First-principles data

When RhCuAl4 [I422] is calculated with DFT-PBEsol, the lattice constant a is 5.976 Å, the c lattice constant is 4.992 Å, the mass density is 5.112 g/cm³, the average nearest-neighbor distance is 2.538 Å and the shortest interatomic distance is 2.496 Å.
When C replacing N (CN) (site 6 of 6) in Al2N6Sc3Y [Cm, no. 8] (5.56% C doping) is calculated with DFT-r2SCAN, the lattice constant a is 11.81 Å, the b-axis length is 3.487 Å, the c lattice constant is 7.863 Å, the mean dopant-site bond length (CN = 5) is 2.322 Å and the ΔV/V (per-atom volumes) is 1.101 %.
We ran DFT-PBEsol on Al5Co [P2/m, no. 10] and found that its lattice constant a is 4.726 Å, its b-axis length is 2.812 Å, its c lattice constant is 6.482 Å, its mass density is 3.737 g/cm³, its average nearest-neighbor distance is 2.593 Å and its β (conventional cell) is 90.95 deg.
We ran PBE+D3(BJ) on MoSTaTe3 [P3m1, no. 156] and found that its lattice constant a is 3.470 Å and its c lattice constant is 13.25 Å.
We ran DFT-r2SCAN on Ga replacing Ge (GaGe) (next to 6 Ag and 3 Sc) in AgGeSc [P31m, no. 157] (1 out of 18) and found that its lattice constant a is 6.895 Å, its c lattice constant is 4.017 Å, its mean dopant-site bond length (CN = 9) is 2.719 Å and its ΔV/V (per-atom volumes) is -0.013 %.
When GeO3Zn [C2/m, no. 12] is calculated with DFT-PBEsol (remark: doubtful), the lattice constant a is 12.90 Å.
When Pd replacing Ag (PdAg) in AgAl [P-6m2, no. 187] (8.33% Pd doping) is calculated with DFT-PBE, the lattice constant a is 2.976 Å, the c lattice constant is 4.364 Å, the mean dopant-site bond length (CN = 12) is 2.850 Å and the ΔV/V (per-atom volumes) is -1.018 %.
When MoSeTe3W [Pm, no. 6] is calculated with rev-vdW-DF2, the lattice constant a is 6.014 Å, the b-axis length is 3.476 Å, the c lattice constant is 13.95 Å, the mass density is 8.447 g/cm³, the average nearest-neighbor distance is 2.640 Å and the β (conventional cell) is 90.01 deg.
We ran DFT-r2SCAN on AsIn2Sb [P-4m2, no. 115] and found that its lattice constant a is 4.480 Å and its c lattice constant is 6.337 Å.
We ran PBE+D3(BJ) on P replacing Te (PTe) in Se4Te2Ti3 [P-3m1, no. 164] (1 out of 8) and found that its lattice constant a is 3.525 Å, its c lattice constant is 18.15 Å, its mean dopant-site bond length (CN = 3) is 2.394 Å and its ΔV/V (per-atom volumes) is -1.216 %.
We ran PBE+D3(BJ) on In2SeS [P-3m1] and found that its lattice constant a is 3.946 Å and its c lattice constant is 16.39 Å.
When double perovskite AgCs2F6In [Fm-3m, no. 225] is calculated with DFT-PBEsol, the lattice constant a is 9.004 Å, the mass density is 5.482 g/cm³, the average nearest-neighbor distance is 2.338 Å and the shortest interatomic distance is 2.084 Å.
We ran DFT-PBE on Hf2ZrCN2 [P-3m1] and found that its lattice constant a is 3.254 Å, its c lattice constant is 7.960 Å, its mass density is 11.11 g/cm³, its average nearest-neighbor distance is 2.297 Å and its shortest interatomic distance is 2.291 Å.
We ran DFT-r2SCAN on Pb replacing In (PbIn) (site 1 of 3) in AlGa2In3N6 [Cm, no. 8] (1 out of 9) and found that its lattice constant a is 12.37 Å, its b-axis length is 3.348 Å, its c lattice constant is 8.044 Å, its mean dopant-site bond length (CN = 4) is 2.199 Å and its ΔV/V (per-atom volumes) is 1.355 %.
We ran DFT-PBEsol on alpha-quartz GeO2 [P3221, no. 154] and found that its lattice constant a is 4.988 Å and its c lattice constant is 5.691 Å. In the lab, it shows a = 4.987, c = 5.652 Å (α-quartz type, 299 K).
We ran DFT-PBE on vanadium replacing Re in MoO6Re [P4/nmm, no. 129] (1 out of 4) and found that its lattice constant a is 5.251 Å, its c lattice constant is 8.362 Å, its mean dopant-site bond length (CN = 6) is 1.975 Å and its ΔV/V (per-atom volumes) is 4.898 %.
We ran DFT-r2SCAN on Si replacing As (SiAs) in AsNbPTa [Imm2, no. 44] (1 out of 9) and found that its lattice constant a is 3.365 Å, its b-axis length is 3.416 Å, its c lattice constant is 11.56 Å, its mean dopant-site bond length (CN = 6) is 2.591 Å and its ΔV/V (per-atom volumes) is -0.189 %.
We ran DFT-PBEsol on Mg3ZnF8 [C2/m] and found that its lattice constant a is 9.297 Å, its b-axis length is 6.152 Å, its c lattice constant is 4.653 Å and its β (conventional cell) is 90.15 deg.
We ran DFT-r2SCAN on Ga replacing Pt (GaPt) in vacancy-ordered double perovskite Cs2I6Pt (1 out of 4) and found that its lattice constant a is 11.55 Å, its mean dopant-site bond length (CN = 6) is 2.809 Å and its ΔV/V (per-atom volumes) is -0.536 %.
We ran DFT-PBEsol on Se replacing I (SeI) in IK [Immm, no. 71] (-2.25% biaxial strain in the (110) plane, 1/16 doping) and found that its lattice constant a is 4.849 Å, its b-axis length is 5.021 Å, its c lattice constant is 6.857 Å, its mean dopant-site bond length (CN = 6) is 3.399 Å and its ΔV/V (per-atom volumes) is -0.092 %.
When zincblende BiGa is calculated with DFT-PBEsol, the lattice constant a is 6.333 Å.
When Mo2W [P-3m1, no. 164] is calculated with DFT-r2SCAN, the lattice constant a is 4.468 Å and the c lattice constant is 2.737 Å.
When Sn replacing P (SnP) in NbP [I41md, no. 109] (1 out of 18) is calculated with DFT-PBEsol, the lattice constant a is 3.347 Å, the c lattice constant is 11.30 Å, the mean dopant-site bond length (CN = 6) is 2.672 Å and the ΔV/V (per-atom volumes) is 1.724 %.
We ran DFT-PBEsol on Bi replacing Cd (BiCd) (site 2 of 3) in Cd3S4Se2Zn3 [P3m1, no. 156] (1 out of 9) and found that its lattice constant a is 3.997 Å, its c lattice constant is 20.28 Å, its mean dopant-site bond length (CN = 4) is 2.791 Å and its ΔV/V (per-atom volumes) is 1.660 %.
When Cd2MgO6Zn3 [Cm, no. 8] is calculated with DFT-PBEsol, the lattice constant a is 12.35 Å, the b-axis length is 3.331 Å, the c lattice constant is 7.973 Å, the mass density is 5.689 g/cm³, the average nearest-neighbor distance is 2.002 Å and the β (conventional cell) is 105.5 deg.
When CdO3Sn2 [C2/m, no. 12] is calculated with r2SCAN+D3(BJ), the lattice constant a is 9.892 Å, the b-axis length is 5.471 Å and the c lattice constant is 8.411 Å.
When GeSb2Se4 [R-3m, no. 166] is calculated with DFT-PBEsol, the lattice constant a is 3.868 Å, the c lattice constant is 38.02 Å, the mass density is 6.393 g/cm³, the average nearest-neighbor distance is 2.754 Å and the shortest interatomic distance is 2.686 Å.
When FeB-type HfSi [Pnma, no. 62] is calculated with DFT-PBE, the lattice constant a is 6.897 Å, the b-axis length is 3.792 Å, the c lattice constant is 5.245 Å, the mass density is 10.00 g/cm³, the average nearest-neighbor distance is 2.590 Å and the shortest interatomic distance is 2.470 Å. Measurements on it find a = 6.889, b = 3.772, c = 5.223 Å (diffraction, on the paper's own axes) and a density of 10.27 g/cm³ (FeB type).
When Sb replacing Se (SbSe) (next to 3 Al) in AlInSeTe [P3m1, no. 156] (12.5% Sb doping) is calculated with rev-vdW-DF2, the lattice constant a is 4.069 Å, the c lattice constant is 17.18 Å, the mean dopant-site bond length (CN = 3) is 2.662 Å and the ΔV/V (per-atom volumes) is 1.011 %.
When Pd replacing Co (PdCo) in B20 CoSi (1 out of 16) is calculated with DFT-PBEsol, the lattice constant a is 4.425 Å, the mean dopant-site bond length (CN = 13) is 2.585 Å and the ΔV/V (per-atom volumes) is 1.811 %.
We ran DFT-PBEsol on AlCo2Cu2 [Imm2, no. 44] and found that its lattice constant a is 2.641 Å, its b-axis length is 3.321 Å, its c lattice constant is 13.03 Å, its mass density is 7.900 g/cm³, its average nearest-neighbor distance is 2.466 Å and its shortest interatomic distance is 2.429 Å.
We ran DFT-PBE on As replacing Si (AsSi) in Ge5Si [I-4m2, no. 119] (1 out of 5) and found that its lattice constant a is 4.062 Å, its c lattice constant is 17.26 Å, its mean dopant-site bond length (CN = 4) is 2.553 Å and its ΔV/V (per-atom volumes) is 1.941 %.